Computed values

ZrHfSnSe6 in P3m1 | HSE06 | computed smallest direct gap 1.666 eV
C10H8 in P21/c, under 1.5 GPa | DD-RSH-CAM | computed smallest direct gap 5.199 eV [lab value: C10H8 (P21/c) at ambient pressure: optical gap = 3.9 eV (lowest singlet exciton)]